{"formula": "L12 Pt3Ag", "sg": "Pm-3m", "case": "Sc substituting for Ag, 1 in 8", "xc": "AM05", "density of electronic states g(E) within roughly 0.4 eV on either side of the Fermi level [states/eV per atom]": 0.875}
{"formula": "GaZr₄N₃", "sg": "P6₃/mmc, #194", "xc": "HSE06 hybrid DFT", "density of electronic states g(E) within roughly 0.4 eV on either side of the Fermi level [states/eV per atom]": 0.216}
{"formula": "PdSnF6", "sg": "P-31c", "xc": "SevenNet-0 (machine-learned potential)", "remark": "doubtful: the cell is unstable against strain in DFT", "Hill-averaged shear modulus GH [GPa]": 12.03, "VRH-averaged elastic modulus E [GPa]": 31.60, "elastic constant C11 [GPa]": 39.16, "elastic constant C12 [GPa]": 17.57, "elastic constant C13 [GPa]": 22.54, "elastic constant C33 [GPa]": 56.87}
{"formula": "Ga₂In₃PSb₄", "sg": "Imm2, #44", "case": "(100) surface plane, 8.8 Å film", "xc": "DFT (PBEsol)", "EA [eV]": 4.06}
{"formula": "RhTiAs", "sg": "P31m, #157", "xc": "rev-vdW-DF2", "density of electronic states g(E) within roughly 0.4 eV on either side of the Fermi level [states/eV per atom]": 0.741}
{"formula": "SnSiO₃", "sg": "R3̄, #148", "case": "neutral O vacancy (V_{O}), 30-atom cell", "xc": "DD-RSH-CAM", "calculated largest gap near EF [eV]": 2.674, "calculated HOMO-LUMO energy gap ΔEHL [eV]": 2.674}
{"formula": "Ag₂SiSTe₂", "sg": "Cmc2₁, #36", "xc": "PET-MAD-S 1.6 (machine-learned potential)", "cell volume per atom [A^3/atom]": 26.7}
{"formula": "Au₂Pd₇", "sg": "P3̄1m, #162", "xc": "HSE03", "density of electronic states g(E) within roughly 0.4 eV on either side of the Fermi level [states/eV per atom]": 1.106}
{"formula": "Sn₄AgSe₅", "sg": "I4/m, #87", "case": "(110) surface plane, 19.6 Å film", "xc": "PET-OMAD-S (machine-learned potential)", "surface energy γ [J/m2]": 0.37}
{"formula": "AlTi₂N", "sg": "R3m, #160", "xc": "r2SCAN meta-GGA", "length of lattice vector a [Å]": 2.968, "c [Å]": 20.57}
{"formula": "InAlTe2", "sg": "R3m", "case": "(11-20) surface, 10.1 Å film", "xc": "BEEF-vdW", "calculated energy gap [eV]": 0.39}
{"formula": "Pd₄Pt₅Rh", "sg": "P4/mmm, #123", "case": "(110) surface plane, 7.8 Å film", "xc": "DFT (PBEsol)", "work function φ [eV]": 5.44}
{"formula": "A15 Nb3Sn", "sg": "Pm-3n", "case": "Sb substituting for Sn, 1 in 8", "xc": "r2SCAN meta-GGA", "energy of substitution [eV]": -0.54}
{"formula": "Sn₂VO₆", "sg": "C2/m, #12", "xc": "HISS", "magnetic moment per atom [μB per atom]": 0.11}
{"formula": "Sr₂Mg₂SiSn", "sg": "P2₁/m, #11", "xc": "r2SCAN meta-GGA", "avg. distance from Si to its 4 NNs [Å]": 2.826}
{"formula": "Sr3V2O8", "sg": "R-3m", "case": "Pb substituting for Sr (10-fold site), 1 in 6", "xc": "HSE06 hybrid DFT", "calculated largest gap near EF [eV]": 4.999, "calculated HOMO-LUMO energy gap ΔEHL [eV]": 4.999, "expt.": "undoped Sr3V2O8 (rhombohedral, R-3m): optical gap 3.85 eV (fundamental absorption boundary, optical absorption)"}
{"formula": "TiW₂Si₂C₅", "sg": "P3m1, #156", "case": "Ga on the Si site (Ga_{Si}) (site 2 of 2), 1 in 8", "xc": "r²SCAN+SOC", "density of electronic states g(E) within roughly 0.4 eV on either side of the Fermi level [states/eV per atom]": 0.352}
{"formula": "trititanium aluminide", "sg": "P6₃/mmc, #194", "case": "neutral Al vacancy (V_{Al}), 24-atom cell, Al-rich", "xc": "PET-OMat-S (machine-learned potential)", "formation energy [eV]": 3.25}
{"formula": "Zn₆MgO₇", "sg": "Cm, #8", "case": "neutral O vacancy (V_{O}) (site 7 of 7), 28-atom cell, from the pure elements", "xc": "r²SCAN+D3(BJ)-ATM", "formation energy [eV]": 5.16}
{"formula": "Al₃CuLa₃Si₂", "sg": "P31m, #157", "case": "Sb on the Si site (Sb_{Si}), 1 in 6", "xc": "HSE06 hybrid DFT", "energy of substitution [eV]": -0.64}
{"formula": "GaCsH₄", "sg": "Pnma, #62", "case": "(100) surface plane, 4.9 Å film", "xc": "HSE06 hybrid DFT", "remark": "doubtful: the cells may differ in a second way, such as a distortion that only some of them made, so their differences needn't come from the stated change", "surface energy γ [J/m2]": 0.09}
{"formula": "Al₃ZnSc₂", "sg": "Pmm2, #25", "case": "neutral Zn vacancy (V_{Zn}), 36-atom cell", "xc": "BLYP", "density of electronic states g(E) within roughly 0.4 eV on either side of the Fermi level [states/eV per atom]": 0.577}
{"formula": "Ni₂PdCoFe₄", "sg": "I4mm, #107", "xc": "DFT (PBEsol)", "enthalpy of formation [eV/atom]": -0.01}
{"formula": "Ga2Al3N3P2", "sg": "R3m", "xc": "MS1", "density of electronic states g(E) within roughly 0.4 eV on either side of the Fermi level [states/eV per atom]": 0.056}
{"formula": "Mn", "sg": "P63/mmc", "xc": "r2SCAN meta-GGA", "cell volume per atom [A^3/atom]": 10.4, "expt.": "Mn (I-43m): volume 12.21 Å³/atom (298 K, diffraction)"}
{"formula": "PdRh₂", "sg": "P3̄m1, #164", "case": "(0001) surface plane, 19.8 Å film", "xc": "HSE06 hybrid DFT", "remark": "doubtful: it includes the strain energy of another functional's geometry", "surface energy γ [J/m2]": 2.49}
{"formula": "Sn₃Se₃S", "case": "neutral antisite Sn on the Se sublattice (Sn_{Se}) (2-fold site) in a sheet, 28-atom cell", "xc": "HSE06 hybrid DFT", "remark": "doubtful", "EA [eV]": 4.12}
{"formula": "NaFrH₂", "sg": "P4/nmm, #129", "case": "(100) surface plane, 13.5 Å film", "xc": "HSE06 hybrid DFT", "surface energy γ [J/m2]": 0.21}
{"formula": "FeCsF₄", "sg": "P4/nmm, #129", "xc": "r2SCAN meta-GGA", "remark": "not the ground state; doubtful: two programs disagree under PBEsol", "calculated HOMO-LUMO energy gap ΔEHL [eV]": 1.253}
{"formula": "MnV₂Br₆", "sg": "C2/m, #12", "case": "freestanding sheet, 2 layers", "xc": "r²SCAN+rVV10", "remark": "not the ground state", "mean nearest-neighbor separation [Å]": 2.643, "thickness between the outermost atoms [Å]": 9.225, "mean interlayer distance [Å]": 6.198}
{"formula": "Nb₆VZr", "sg": "Amm2, #38", "xc": "r2SCAN meta-GGA", "length of lattice vector a [Å]": 4.558, "b lattice parameter [Å]": 6.669, "c [Å]": 9.473, "volumetric mass density [g/cm^3]": 8.070, "mean nearest-neighbor separation [Å]": 2.802, "avg. distance from V to its 14 NNs [Å]": 3.039}
{"formula": "SnInCu", "case": "(101)-oriented film, about 11 Å thick ({111} on the underlying cubic axes), with Bi for the outermost In", "xc": "r2SCAN meta-GGA", "calculated energy gap [eV]": 0.00}